Calculations on AgAu$_6$CuSn$_6$ [R3, no. 146] with PET-OMat-S (machine-learned potential) yield a formation energy of -0.10 eV/atom.
With BEEF-vdW, we obtain for a (010)-oriented Al$_5$BaPd$_2$ surface [Immm, no. 71] (18.3 Å thick film) a DOS within ~0.2 eV of E$_F$ of 0.393 states/eV per atom.
With SevenNet-0 (machine-learned potential), we obtain for Cu$_5$Ni$_3$Pt$_2$ [P-6m2, no. 187] a shear modulus (VRH average) of 43.49 GPa, an E$_{VRH}$ of 120.6 GPa, a c$_{11}$ of 255.0 GPa, a c$_{12}$ of 176.3 GPa, a c$_{13}$ of 122.8 GPa and a c$_{33}$ of 242.5 GPa.
In the lab, FeNi3 (Pm-3m) shows an ordered moment of 3.1 μB (single crystal, for Fe, 300 K, atomically ordered, neutron scattering). Calculations on awaruite (FeNi$_3$) with optB88-vdW yield a DOS within ~0.4 eV of E$_F$ of 0.870 states/eV per atom, a spin polarisation in the vicinity of the Fermi level of -59.46 % and a largest on-site spin moment of 2.798 μ_B.
With vdW-DF2, we obtain for the (110) surface of Co2CuAl2 [I4/mmm] (8.0 Å film) a calculated bandgap energy of 0.00 eV.
Calculations on In substituting for Zn in Sc2ZnO4 [Fd-3m] (1 in 4) with DFT-PBEsol yield a ΔE$_{sub}$ of 1.30 eV.
Calculations on CrHfN$_4$VZr [Pmm2, no. 25] with DFT-r2SCAN yield a polycrystalline longitudinal elastic wave velocity v$_l$ of 7.337 km s⁻¹, a polycrystalline transverse sound velocity of 4.396 km s⁻¹ and a Debye temperature from elastic constants of 659.5 K.
Calculations on a (10-10)-oriented GeHfPt surface [P-62m, no. 189] (11.6 Å thick film) with DFT-HSE06 yield a DOS within ~0.2 eV of E$_F$ of 0.483 states/eV per atom.
Calculations on InMg$_3$Zn [C2/m, no. 12] with PET-OMat-S (machine-learned potential) yield a formation energy of -0.06 eV/atom.
Calculations on the (10-10) surface of V2Mo3Cr4 [P-3m1] (3.6 Å film) with DFT-r2SCAN yield a work function of 4.02 eV.
With PET-OMAD-S (machine-learned potential), we obtain for Pb3Sn3S2Se4 [P-3m1] (remark: without LO-TO splitting) a top zone-centre optical mode of 209 cm^-1.
Calculations on substitutional Sc on the Zr site (Sc$_{Zr}$) (site 1 of 2) in MgSnZr$_6$ [P-6m2, no. 187] (1 out of 18) with N12 (remark: doubtful: it includes the strain energy of another functional's geometry) yield a ΔE$_{sub}$ of 0.13 eV.
Calculations on substitutional Nb on the Cr site (Nb$_{Cr}$) in Ag$_2$Cr$_2$O$_7$ [C2/m, no. 12] (1 out of 6) with DFT-r2SCAN (remark: doubtful) yield a ΔE$_{sub}$ of -1.73 eV.
With DFT-PBEsol, we obtain for a neutral Zn-site vacancy (V$_{Zn}$) (site 3 of 3) in Ag$_2$CaZn$_9$ [C2/m, no. 12] (cell size N$_{atoms}$ = 36) (remark: doubtful: a label or description may not fit the structure that was computed) a DOS within ~0.4 eV of E$_F$ of 0.265 states/eV per atom.
Calculations on substitutional Cd on the Au site (Cd$_{Au}$) in L11-ordered AuCu (1 out of 16) with DFT-PBEsol yield a ΔE$_{sub}$ of -0.06 eV.
With DFT-r2SCAN, we obtain for Mn4Ga4AlIn3 [Imm2] (remark: not the ground state; doubtful) a shear modulus (VRH average) of 38.84 GPa, an E$_{VRH}$ of 96.13 GPa, a maximum zone-centre phonon frequency ω$_{max}$ of the modelled cell of 327.0 cm^-1, a formation energy referenced to the Amm2 phases of MnGaAl and MnGaIn of 5.928 meV/atom, a polycrystalline Poisson's ratio ν (Hill average) of 0.237 and a polycrystalline longitudinal elastic wave velocity v$_l$ of 4.192 km s⁻¹.
Calculations on a neutral Li interstitial defect (Li$_{i}$) in Mo$_4$S$_5$SeTe$_2$ [Pm, no. 6] (cell size N$_{atoms}$ = 24) with r²SCAN+D3(BJ) yield a largest host-atom relaxation distance of 0.213 Å.
Calculations on A15 AuTa$_3$ with HSEsol yield a DOS within ~0.4 eV of E$_F$ of 0.917 states/eV per atom.
With DFT-r2SCAN, we obtain for MgSSc$_3$ [Pm-3m, no. 221] a DOS within ~0.4 eV of E$_F$ of 0.759 states/eV per atom.
Calculations on As substituting for Ge (site 2 of 2) in Ba4Ge2O [P21/m] (25% As) with DFT-PBEsol yield a DOS within ~0.4 eV of E$_F$ of 0.423 states/eV per atom.
When undoped Bi2Te3 (rhombohedral, R-3m) is measured, the band gap is 0.14 eV (ceramic, 300 K, FTIR optical absorption). With DFT-HSE06, we obtain for Na substituting for Bi in rhombohedral Bi2Te3 [R-3m] (1 in 14) a calculated max. energy gap near E$_F$ of 0.881 eV.
Calculations on CF$_2$LuSc [C2/m, no. 12] with DFT-PBEsol yield a bulk modulus K of 87 GPa.
With HISS, we obtain for a (110)-oriented CHfN$_2$Nb$_2$ surface [I4mm, no. 107] (11.1 Å thick film) (remark: doubtful) a work function of 2.78 eV.
Calculations on Fe substituting for Rh (11-fold site) in ZrRh5Si [P4/mmm] (1 in 20) with DFT-r2SCAN yield a unit cell dimension a of 3.952 Å, a c-axis lattice parameter of 6.685 Å, an average bond length at the dopant site (2 nearest neighbors) of 2.469 Å and a volume change per atom of -0.013 %.